DFT results

In the lab, Co3Sn2S2 (R-3m) shows a volume of 15.54 Å³/atom (diffraction).
Q: What does OFR2 give for shandite-type Co3Sn2S2?
A: The volume is 15 Å^3/atom.

Experimentally, GaS (P63/mmc) has a C11 of 122 GPa (Brillouin scattering by Polian et al.), a C12 of 33.4 GPa (Brillouin scattering by Polian et al.) and a C13 of 15 GPa (295 K, ultrasound).
Q: What does r²SCAN+rVV10 give for beta-GaS in P63/mmc?
A: The isotropic modulus of rigidity is 22.8 GPa, the isotropic modulus of elasticity E is 56.5 GPa, the aggregate Poisson's ratio is 0.241, the elastic modulus C11 is 124 GPa, the elastic modulus C12 is 32.8 GPa and the elastic modulus C13 is 10.2 GPa.

Experimentally, Fe3Al2Si3O12 (Ia-3d) has a shear modulus of 98 GPa (garnet, 298 K), a Young's modulus of 241.8 GPa (almandine), a Poisson's ratio of 0.27 (almandine, 298 K, average over crystal directions), a C11 of 304.8 GPa (almandine garnet, single crystal, 293 K, natural garnet) and a C12 of 112.3 GPa (almandine garnet, single crystal, 293 K, natural garnet).
Q: What does B3LYP give for Fe3Al2Si3O12 in Ia-3d?
A: The isotropic modulus of rigidity is 87.9 GPa, the isotropic modulus of elasticity E is 224 GPa, the aggregate Poisson's ratio is 0.274, the elastic modulus C11 is 288 GPa, the elastic modulus C12 is 104 GPa and the elastic modulus C13 is 104 GPa.

Measurements on TiRh (P4/mmm) find a volume of 14.60 Å³/atom (diffraction).
Q: What does OFR2 give for tetragonal TiRh?
A: The volume is 15 Å^3/atom.

Task: estimate the vdW-DF2 result for chalcopyrite AIS in I-42d.
Answer: ΔEf -0.5 eV per atom

Task: estimate the r²SCAN, harmonic result for titanium mononitride (TiN) (remark: the same as without the splitting, since it is a metal in r²SCAN).
Answer: ω_max(Γ) with LO-TO splitting 522 1/cm

Measurements on CsSbS2 (P21/c) find a volume of 32.64 Å³/atom (diffraction).
Task: estimate the HSE06+D3 result for CsSbS2 in P2_1/c.
Answer: volume 31 Å^3/atom

Task: estimate the HSE06, corrected for spin-orbit coupling result for YbAgGe in P-62m.
Answer: ΔEf -0.4 eV per atom

Task: estimate the SCAN result for CaPtO3 in Cmcm.
Answer: elastic modulus C33 343 GPa, elastic modulus C44 73.6 GPa and elastic modulus C66 101 GPa

Experimentally, PbO (P4/nmm) has a volume of 19.83 Å³/atom (295 K, diffraction).
Task: estimate the r²SCAN+D4 result for lead monoxide (PbO) in P4/nmm.
Answer: volume 20 Å^3/atom

Q: What does optB86b-vdW give for EuSe2 in I4/mcm?
A: The ΔEf is -1.4 eV per atom.

As measured, LuPO4 (I41/amd) has a shear modulus of 73.3 GPa (Hill average of elastic constants measured by Brillouin scattering), a Young's modulus of 192.1 GPa (Hill average of elastic constants measured by Brillouin scattering), a Poisson's ratio of 0.31 (Hill average of elastic constants measured by Brillouin scattering), a C11 of 320 GPa (Brillouin scattering), a C12 of 36 GPa (Brillouin scattering) and a C13 of 115 GPa (Brillouin scattering).
Q: What does optB86b-vdW give for zircon-type lutetium orthophosphate in I4_1/amd?
A: The isotropic modulus of rigidity is 71.9 GPa, the isotropic modulus of elasticity E is 187 GPa, the aggregate Poisson's ratio is 0.300, the elastic modulus C11 is 295 GPa, the elastic modulus C12 is 31.7 GPa and the elastic modulus C13 is 103 GPa.

Q: What does vdW-DF2 give for Ni2VGa in Fm-3m?
A: The total magnetic moment per atom is 0.0 Bohr magnetons per atom.

In the lab, FeCO3 (R-3c) shows a formation enthalpy of -740.6 kJ/mol, or -1.535 eV/atom (298 K).
Q: What does revTPSS give for siderite (ferrous carbonate)?
A: The ΔEf is -1.2 eV per atom.

In the lab, YPd3 (Pm-3m) shows a formation enthalpy of -316 kJ/mol (direct synthesis calorimetry).
Q: What does DFT-r2SCAN give for L12 YPd3?
A: The ΔEf is -0.9 eV per atom.

As measured, KIn(TeO3)2 (Pnma) has a = 13.304, b = 5.834, c = 8.251 Å (298 K, diffraction, on the paper's own axes).
Task: estimate the DFT-PBEsol result for KIn(TeO3)2 in Pnma.
Answer: lattice constant a 13.193 angstrom, unit-cell edge length b 5.863 angstrom and c lattice constant 8.240 angstrom

Measurements on Hf (P63/mmc) find a = 3.188, c = 5.042 Å (hexagonal, 293 K).
Task: estimate the vdW-DF3-opt2 result for hcp hafnium.
Answer: lattice constant a 3.168 angstrom and c lattice constant 5.015 angstrom

Experiment gives DyFeO3 (Pnma) a size of the birefringence of 0.034 (orthorhombic perovskite, at 633 nm).
Q: What does DFT-HSE06 give for dysprosium orthoferrite (DyFeO3) in Pnma (on the r2SCAN+U structure) (remark: on the structure from r²SCAN+U, of the electrons alone, at long wavelengths)?
A: The optical index n is 2.23 and the n_max − n_min is 0.0522.

Q: What does RPBE give for PbAlO(BO3) in Pnma?
A: The ΔEf is -2.2 eV per atom.

In experiments on NaClO3 (P213), the C44 is 11.8 GPa (cubic, single crystal).
Q: What does DFT-PBE give for cubic sodium chlorate?
A: The elastic modulus C33 is 42.8 GPa, the elastic modulus C44 is 11.1 GPa and the elastic modulus C66 is 11.1 GPa.

When BaGa4Se7 (Pc) is measured, the band gap is 2.64 eV.
Q: What does DFT-HSE06 give for BGSe (BaGa4Se7) in Pc?
A: The calculated smallest direct band-gap energy Eg,dir is 2.57 eV.

Measurements on CaNb2O6 (Pbcn) find a = 14.94, b = 5.73, c = 5.22 Å (single crystal, single-crystal X-ray photographs, on the paper's own axes).
Q: What does optB88-vdW give for CaNb2O6 in Pbcn?
A: The lattice constant a is 15.025 angstrom, the unit-cell edge length b is 5.810 angstrom and the c lattice constant is 5.237 angstrom.

As measured, CsNO3 (P31) has a volume of 17.70 Å³/atom (diffraction).
Task: estimate the HSEsol result for cesium nitrate (CsNO3) in P3_1.
Answer: volume 17 Å^3/atom

Experiment gives Ni (Fm-3m) an ordered moment of 0.6 μB (for Ni, reduced to saturation at 0 K).
Q: What does DFT-r2SCAN give for nickel (Ni)?
A: The spin contribution to the Ni magnetic moment is 0.81 Bohr magnetons.

In experiments on PbS (Fm-3m), the longitudinal speed of sound is 3460 m/s (NaCl type), the transverse speed of sound is 1910 m/s, or 1.91 km/s (NaCl type) and the Debye temperature is 227 K (cubic, single crystal).
Q: What does DFT-PBE give for rocksalt lead sulphide?
A: The longitudinal sound speed cl is 3.57 km/s, the vT is 2.03 km/s and the Debye characteristic temperature is 218 K.

Measurements on TiNi (P21/m) find a volume of 13.64 Å³/atom (diffraction).
Q: What does AM05 give for B2 nickel titanium in Pm-3m?
A: The volume is 13 Å^3/atom.

Q: What does PET-OMat (a learned potential that was trained on PBE), at its own relaxed structure and not DFT's give for Y5Si3 in P63/mcm?
A: The volume is 25 Å^3/atom.

Q: What does RPBE give for triclinic zinc molybdate (remark: it relaxed far from the starting structure)?
A: The high-frequency dielectric constant is 3.47.

Task: estimate the r²SCAN+D3 result for La4Cu6MnS10 in P-1 (remark: D3 may have made this false; in its own antiferromagnetic order).
Answer: total magnetic moment per atom 0.0 Bohr magnetons per atom

Q: What does AM05 give for alpha-aluminum oxide hydroxide?
A: The calculated smallest direct band-gap energy Eg,dir is 5.99 eV.

As measured, NbF5 (C2/m) has a formation enthalpy of -1813 kJ/mol (monoclinic, 298 K).
Q: What does B3LYP give for niobium pentafluoride (NbF5) in C2/m (remark: it relaxed far from the starting structure)?
A: The ΔEf is -3.4 eV per atom.

Measurements on HfC (Fm-3m) find a shear modulus of 193 GPa (polycrystal, 298 K, C/Hf 0.967, adjusted to zero porosity), a Young's modulus of 421 GPa (298 K), a Poisson's ratio of 0.18 (298 K), a C11 of 500 GPa and a C12 of 114 GPa (B1 NaCl, 298 K).
Task: estimate the BEEF-vdW result for B1 hafnium monocarbide.
Answer: isotropic modulus of rigidity 184 GPa, isotropic modulus of elasticity E 440 GPa, aggregate Poisson's ratio 0.196, elastic modulus C11 517 GPa, elastic modulus C12 104 GPa and elastic modulus C13 104 GPa